First-principles data

Formula; Symmetry; Method; Result; measured
cubic perovskite SrGeO3; -; vdW-DF2; "isotropic shear modulus 103 GPa; isotropic Young's modulus 245 GPa; isotropic Poisson's ratio 0.195; elastic constant C11 236 GPa; elastic constant C12 82.5 GPa; elastic constant C13 82.5 GPa"; -
Gd3Ga5O12; Ia-3d; revPBE+D3; "isotropic shear modulus 77.9 GPa; isotropic Young's modulus 200 GPa; isotropic Poisson's ratio 0.286; elastic constant C11 255 GPa; elastic constant C12 107 GPa; elastic constant C13 107 GPa"; shear modulus = 88.3 GPa (garnet, 298 K, Hill average of single-crystal stiffnesses), Young's modulus = 222 GPa (garnet), Poisson's ratio = 0.28 (garnet, single crystal), C11 = 285 GPa (garnet, single crystal, 298 K), C12 = 114.9 GPa (garnet, single crystal, 293 K, sample labelled [100])
Cr2GeC MAX phase; -; revPBE; "isotropic shear modulus 85.3 GPa; isotropic Young's modulus 219 GPa; isotropic Poisson's ratio 0.285; elastic constant C11 270 GPa; elastic constant C12 122 GPa; elastic constant C13 109 GPa"; shear modulus = 80 GPa (ultrasound), Young's modulus = 245 GPa, Poisson's ratio = 0.29 (211 MAX phase)
LiH; Fm-3m; HSE06+D3; "isotropic shear modulus 55.9 GPa; isotropic Young's modulus 117 GPa; isotropic Poisson's ratio 0.0487; elastic constant C11 115 GPa; elastic constant C12 7.5 GPa; elastic constant C13 7.5 GPa"; shear modulus = 35.6 GPa (powder, ultrasonic pulse-echo), Young's modulus = 76 GPa (polycrystal, 298 K, 7Li isotope, ultrasound), Poisson's ratio = 0.089 (powder, ultrasonic pulse-echo), C11 = 63.6 GPa (single crystal, ultrasonic sound velocity), C12 = 14.9 GPa (298 K, adiabatic, 7Li isotope)
NaTl-type InLi; -; PBE0; "isotropic shear modulus 22.9 GPa; isotropic Young's modulus 58.1 GPa; isotropic Poisson's ratio 0.270; elastic constant C11 53.5 GPa; elastic constant C12 36.3 GPa; elastic constant C13 36.3 GPa"; C11 = 55.89 GPa (single crystal, 293 K, ultrasonic), C12 = 41.69 GPa (single crystal, 293 K, ultrasonic)
skutterudite CoAs3; Im-3; LAK; "isotropic shear modulus 91.7 GPa; isotropic Young's modulus 212 GPa; isotropic Poisson's ratio 0.155; elastic constant C11 235 GPa; elastic constant C12 35.9 GPa; elastic constant C13 35.9 GPa"; -
hcp Tm; -; optB86b-vdW; "isotropic shear modulus 32.0 GPa; isotropic Young's modulus 78.7 GPa; isotropic Poisson's ratio 0.229; elastic constant C11 91.3 GPa; elastic constant C12 28.2 GPa; elastic constant C13 25.1 GPa"; shear modulus = 30.4 GPa, Young's modulus = 74 GPa (CRC handbook value), Poisson's ratio = 0.213 (polycrystal, 295 K), C11 = 92.5 GPa (ultrasonic velocities at room temperature), C12 = 33.5 GPa (ultrasonic velocities at room temperature)
zircon-type TmPO4; -; r2SCAN+D4; "isotropic shear modulus 77.2 GPa; isotropic Young's modulus 201 GPa; isotropic Poisson's ratio 0.301; elastic constant C11 320 GPa; elastic constant C12 34.9 GPa; elastic constant C13 108 GPa"; Young's modulus = 162 GPa (polycrystal, 98% dense), Poisson's ratio = 0.303 (polycrystal, 98% dense)
Li2B4O7; I41cd; r2SCAN0; "isotropic shear modulus 47.5 GPa; isotropic Young's modulus 104 GPa; isotropic Poisson's ratio 0.0958; elastic constant C11 138 GPa; elastic constant C12 -1.2 GPa; elastic constant C13 25.8 GPa"; C11 = 130.9 GPa (tetragonal), C12 = 0.5 GPa (single crystal), C13 = 33.5 GPa (tetragonal (4mm), single crystal)
tetragonal zircon VBiO4; -; HSEsol; "isotropic shear modulus 40.3 GPa; isotropic Young's modulus 110 GPa; isotropic Poisson's ratio 0.362; elastic constant C11 214 GPa; elastic constant C12 51.1 GPa; elastic constant C13 97.4 GPa"; -
pyrite-type RuO2; -; vdW-DF3-opt2; "isotropic shear modulus 155 GPa; isotropic Young's modulus 397 GPa; isotropic Poisson's ratio 0.278; elastic constant C11 484 GPa; elastic constant C12 206 GPa; elastic constant C13 206 GPa"; -
ZnWO4; P2/c; optB88-vdW; "isotropic shear modulus 51.8 GPa; isotropic Young's modulus 139 GPa; isotropic Poisson's ratio 0.344; elastic constant C11 220 GPa; elastic constant C12 104 GPa; elastic constant C13 115 GPa"; -
MgCu2-type Fe2Zr; -; PBE; "isotropic shear modulus 71.7 GPa; isotropic Young's modulus 186 GPa; isotropic Poisson's ratio 0.296; elastic constant C11 227 GPa; elastic constant C12 114 GPa; elastic constant C13 114 GPa"; shear modulus = 75.6 GPa (longitudinal and transverse sound velocities), Young's modulus = 186 GPa (polycrystal, sound velocities), Poisson's ratio = 0.26 (polycrystal, derived from the sound-velocity E and G of Okada et al.)
fluorite-type In2Au; -; r2SCAN; "isotropic shear modulus 21.9 GPa; isotropic Young's modulus 59.2 GPa; isotropic Poisson's ratio 0.354; elastic constant C11 91.8 GPa; elastic constant C12 55.6 GPa; elastic constant C13 55.6 GPa"; -
tetragonal WSi2; -; vdW-DF3-opt2; "isotropic shear modulus 191 GPa; isotropic Young's modulus 446 GPa; isotropic Poisson's ratio 0.164; elastic constant C11 425 GPa; elastic constant C12 118 GPa; elastic constant C13 93.6 GPa"; shear modulus = 204 GPa, Young's modulus = 468 GPa, Poisson's ratio = 0.15 (single crystal, ultrasonic pulse echo at room temperature), C11 = 442.8 GPa, C12 = 121.7 GPa, C13 = 81 GPa
Fe3Si; Fm-3m; optB88-vdW; "isotropic shear modulus 94.5 GPa; isotropic Young's modulus 248 GPa; isotropic Poisson's ratio 0.312; elastic constant C11 292 GPa; elastic constant C12 184 GPa; elastic constant C13 184 GPa"; shear modulus = 88 GPa (experimental value quoted from Rausch and Kayser), Young's modulus = 200 GPa (polycrystal, 293 K, flexural resonance), C11 = 232 GPa (single crystal, 293 K, ultrasonic), C12 = 156 GPa (single crystal, 293 K, ultrasonic)
rock salt CaSe; -; optB86b-vdW; "isotropic shear modulus 35.4 GPa; isotropic Young's modulus 86.5 GPa; isotropic Poisson's ratio 0.222; elastic constant C11 120 GPa; elastic constant C12 17.9 GPa; elastic constant C13 17.9 GPa"; -
antifluorite Na2S; Fm-3m; HSE06; "isotropic shear modulus 19.3 GPa; isotropic Young's modulus 47.7 GPa; isotropic Poisson's ratio 0.237; elastic constant C11 57.3 GPa; elastic constant C12 16.7 GPa; elastic constant C13 16.7 GPa"; C11 = 81.4 GPa (antifluorite), C12 = 33.4 GPa (antifluorite)
Li2GeO3; Cmc21; BEEF-vdW; "isotropic shear modulus 44.0 GPa; isotropic Young's modulus 109 GPa; isotropic Poisson's ratio 0.240; elastic constant C11 130 GPa; elastic constant C12 41.4 GPa; elastic constant C13 41.7 GPa"; -
Mn2Al3Si3O11(OH)3; P21/m; HSEsol; "isotropic shear modulus 86.3 GPa; isotropic Young's modulus 217 GPa; isotropic Poisson's ratio 0.258; elastic constant C11 237 GPa; elastic constant C12 97.7 GPa; elastic constant C13 89.2 GPa"; -
rock salt RbI; -; r2SCAN+D4; "isotropic shear modulus 5.73 GPa; isotropic Young's modulus 14.8 GPa; isotropic Poisson's ratio 0.289; elastic constant C11 29.7 GPa; elastic constant C12 2.6 GPa; elastic constant C13 2.6 GPa"; shear modulus = 4.99 GPa (rock salt, 295 K, Hill average of measured single-crystal constants, ultrasonic pulse), Young's modulus = 13 GPa (polycrystal, 298 K), Poisson's ratio = 0.309 (298.15 K), C11 = 25.73 GPa (NaCl type, single crystal, 298 K, adiabatic), C12 = 3.75 GPa (rock salt, single crystal)
hcp Mg; -; rev-vdW-DF2; "isotropic shear modulus 17.2 GPa; isotropic Young's modulus 44.3 GPa; isotropic Poisson's ratio 0.290; elastic constant C11 59.8 GPa; elastic constant C12 27.3 GPa; elastic constant C13 20.6 GPa"; shear modulus = 17.3 GPa (single crystal, Hill average of measured single-crystal constants), Young's modulus = 45 GPa (hcp, 298 K), Poisson's ratio = 0.28 (hcp, 298 K), C11 = 59.3 GPa (hexagonal, single crystal, 298 K), C12 = 26.2 GPa (experimental value quoted from the AIP Handbook), C13 = 21.63 GPa (hcp, 160 K)
NaCl-type SnTe; -; optB88-vdW; "isotropic shear modulus 27.8 GPa; isotropic Young's modulus 68.4 GPa; isotropic Poisson's ratio 0.230; elastic constant C11 120 GPa; elastic constant C12 3.6 GPa; elastic constant C13 3.6 GPa"; shear modulus = 20.8 GPa (isotropic average of measured elastic constants), Young's modulus = 51.2 GPa (ultrasonic pulse echo), Poisson's ratio = 0.267 (isotropic average of measured elastic constants), C11 = 112.5 GPa (298 K), C12 = 7.5 GPa (298 K)
rutile SnO2; P42/mnm; LAK; "isotropic shear modulus 99.3 GPa; isotropic Young's modulus 256 GPa; isotropic Poisson's ratio 0.288; elastic constant C11 262 GPa; elastic constant C12 164 GPa; elastic constant C13 141 GPa"; shear modulus = 98 GPa (polycrystal, 293 K), Young's modulus = 263 GPa (298 K), Poisson's ratio = 0.29 (single crystal, Voigt-Reuss-Hill average of ultrasonic elastic constants), C11 = 261.7 GPa (single crystal), C12 = 177.2 GPa (single crystal), C13 = 155.5 GPa (cassiterite (rutile structure), 298 K)
perovskite KNiF3; Pm-3m; HSE06; "isotropic shear modulus 43.6 GPa; isotropic Young's modulus 111 GPa; isotropic Poisson's ratio 0.273; elastic constant C11 152 GPa; elastic constant C12 46.2 GPa; elastic constant C13 46.2 GPa"; shear modulus = 45.6 GPa (perovskite, 298 K, Hill average of measured single-crystal constants, ultrasonic pulse), Poisson's ratio = 0.273 (cubic perovskite, 298 K, Hill average of measured single-crystal elastic constants, ultrasonic pulse)
LiSrAlF6; P-31c; r2SCAN0; "isotropic shear modulus 33.3 GPa; isotropic Young's modulus 85.9 GPa; isotropic Poisson's ratio 0.289; elastic constant C11 109 GPa; elastic constant C12 41.2 GPa; elastic constant C13 50.2 GPa"; Young's modulus = 109 GPa (trigonal, 300 K)
CaCu5-type LaNi5; P6/mmm; BLYP; "isotropic shear modulus 45.9 GPa; isotropic Young's modulus 122 GPa; isotropic Poisson's ratio 0.329; elastic constant C11 170 GPa; elastic constant C12 98.3 GPa; elastic constant C13 78.4 GPa"; shear modulus = 62.34 GPa (polycrystal, 0 K, resonant ultrasound), Young's modulus = 162.8 GPa (0 K, resonant ultrasound), Poisson's ratio = 0.31 (ultrasound), C11 = 190 GPa (hexagonal), C12 = 96.9 GPa (hexagonal), C13 = 84.8 GPa (hexagonal)
sillenite Bi12SiO20; -; r2SCAN; "isotropic shear modulus 31.2 GPa; isotropic Young's modulus 80.4 GPa; isotropic Poisson's ratio 0.288; elastic constant C12 30.5 GPa; elastic constant C13 30.5 GPa; elastic constant C44 22.8 GPa"; shear modulus = 33 GPa, Young's modulus = 84 GPa, Poisson's ratio = 0.28, C12 = 28 GPa (295 K), C44 = 24.7 GPa
rhombohedral B4C; R-3m; revPBE; "isotropic shear modulus 175 GPa; isotropic Young's modulus 414 GPa; isotropic Poisson's ratio 0.186; elastic constant C11 487 GPa; elastic constant C12 108 GPa; elastic constant C13 69.3 GPa"; shear modulus = 185 GPa (rhombohedral), Young's modulus = 450 GPa (technical ceramic), Poisson's ratio = 0.184 (polycrystal, 295 K, ultrasonic pulse-echo overlap)
rhombohedral Bi2Te3; R-3m; PBE+D3; "isotropic shear modulus 23.0 GPa; isotropic Young's modulus 57.0 GPa; isotropic Poisson's ratio 0.240; elastic constant C11 74.1 GPa; elastic constant C12 17.9 GPa; elastic constant C13 25.8 GPa"; shear modulus = 18 GPa (polycrystal, 300 K, resonant ultrasound), Young's modulus = 47 GPa (polycrystal, 300 K, resonant ultrasound), C11 = 68.47 GPa (single crystal, 300 K, sound velocity), C12 = 21.8 GPa (280 K, ultrasound), C13 = 27.04 GPa (single crystal, 300 K)
Bi2Ge3O9; P63/m; PBE; "isotropic shear modulus 28.4 GPa; isotropic Young's modulus 67.9 GPa; isotropic Poisson's ratio 0.193; elastic constant C11 85.5 GPa; elastic constant C12 10.9 GPa; elastic constant C13 20.2 GPa"; -
zinc blende BP; -; rVV10; "isotropic shear modulus 162 GPa; isotropic Young's modulus 362 GPa; isotropic Poisson's ratio 0.119; elastic constant C11 337 GPa; elastic constant C12 69.3 GPa; elastic constant C13 69.3 GPa"; shear modulus = 136 GPa, Young's modulus = 324 GPa, Poisson's ratio = 0.19, C11 = 315 GPa (cubic, single crystal, 298 K), C12 = 100 GPa (293 K)